PBE predicts that InGaS3 in R3c, #161 has a shear sound speed (polycrystalline) of 1.959 km/s and a Debye temperature Θ_D from the average sound velocity of 239.6 K.

LAK gives tetragonal perovskite BaTiO3 a computed E_g of 2.3 eV. As measured, BaTiO3 (P4mm) has a band gap of 3.2 eV.

r2SCAN gives a neutral germanium monovacancy (site 1 of 2) in HfSnGe2Si2N8 in P1, #1 (28-atom cell) a computed largest E_g near the Fermi energy of 0.885 eV and a computed HOMO-LUMO gap of 0.571 eV.

PBEsol gives the (001) surface plane of WAl12 in Im-3, #204 (11.4 Å film) (remark: doubtful) a density of states within about 0.2 eV of the Fermi energy of 0.435 states/eV per atom.

PBE gives a neutral indium interstitial in In3Al2As3Sb2 in Cm, #8 (30-atom cell) a maximum host-atom displacement of 0.270 angstrom.

PBE predicts that the (101) surface plane of AgAu in P4/mmm, #123 (9.4 Å film) (remark: doubtful: the k-mesh, or the interpolation on it, may be too coarse) has a work function Φ of 5.0 eV.

r2SCAN predicts that a phosphorus substitutional on germanium in Si2CGe in Pmc21, #26 (12.5% P) has a density of states within about 0.4 eV of the Fermi energy of 0.117 states/eV per atom.

PBE predicts that an indium substitutional on bismuth (site 1 of 2) in PtBiSb in R3, #146 (25% In) has a density of states within about 0.4 eV of the Fermi energy of 0.448 states/eV per atom.

PBEsol+D3 predicts that a two-dimensional (2D) nanosheet of Al2SeS in R3m, #160 (2 layers) (remark: doubtful) has an electron affinity χ of 4.6 eV.

PBEsol predicts that the (100) surface plane of NbTiO4 in Cmmm, #65 (6.6 Å film) has a surface energy σ of 0.6 J/m².

PBE gives Ga2AsSb in P3m1, #156 a lattice constant a of 4.220 angstrom, a c-axis lattice parameter of 6.961 angstrom, a density ρ of 5.199 g/cm³, an avg. NN distance r_NN of 2.546 angstrom and an avg. distance from As to its 4 NNs of 2.543 angstrom.

r2SCAN predicts that a neutral molybdenum-on-sulfur antisite in a sheet of MoS2 (36-atom cell, S-rich) has a formation energy E_f of 8.1 eV.

MACE-MPA-0 (machine-learned potential) gives a neutral oxygen monovacancy (site 1 of 6) in GaAl3O6 in Cm, #8 (30-atom cell, from the pure elements) a formation energy E_f of 7.3 eV.

vdW-DF-C09 gives the (010) surface plane of orthorhombic LaTaO4 (22.5 Å film) (remark: doubtful: it includes the strain energy of another functional's geometry) a surface energy σ of 1.0 J/m².

PBEsol predicts that Ca2Cl3F in Pn-3m, #224 has a volume per atom of 22 Å³/atom.

PET-MAD-S 1.6 (machine-learned potential) gives a sheet of InSb3Te6 in Cm (1 layer) (remark: doubtful: it includes the strain energy of another functional's geometry) an E_f of -0.2 eV per atom.

LDA predicts that a neutral indium monovacancy in GaInSb2 in P3m1, #156 (36-atom cell) has a density of states within about 0.4 eV of the Fermi energy of 0.222 states/eV per atom.

LDA gives a neutral selenium monovacancy (site 6 of 7) in NbW3SSe7 in P3m1, #156 (36-atom cell, from the pure elements) (remark: doubtful: it includes the strain energy of another functional's geometry) a formation energy E_f of 3.5 eV.

rev-vdW-DF2 gives an aluminum substitutional on germanium in GeSe2 in P-3m1, #164 (1 in 9) a lattice constant a of 3.612 angstrom, a c-axis lattice parameter of 6.054 angstrom, an average of the 6 shortest interatomic distances from the doping site of 2.568 angstrom and a ΔV_atom/V_atom of -0.640 %.

MS2 predicts that a neutral germanium monovacancy (next to 3 Pb and 1 Si) in PbSiGe2 in R3m, #160 (28-atom cell) has a density of states within about 0.4 eV of the Fermi energy of 0.238 states/eV per atom.

PBE+D3(BJ) predicts that WMoS3Se in Pm, #6 has a lattice constant a of 5.507 angstrom, a lattice parameter b of 3.183 angstrom and a c-axis lattice parameter of 12.32 angstrom.

HSE06 predicts that the (001) surface plane of GeSiO4 in P-421m, #113 (16.7 Å film) has an electron affinity χ of 4.9 eV.

PBEsol+D3(BJ) predicts that the (110) surface of zinc-blende GaP in F-43m (5.8 Å film) has a surface energy σ of 1.2 J/m². Experiment gives the (110) surface of GaP (F-43m) a surface energy of 1.5 J/m² (single crystal, (110) face, indentation bend fracture).

PBEsol predicts that the (110) surface of PtIn2 in Fm-3m (9.0 Å film) has a work function Φ of 4.4 eV.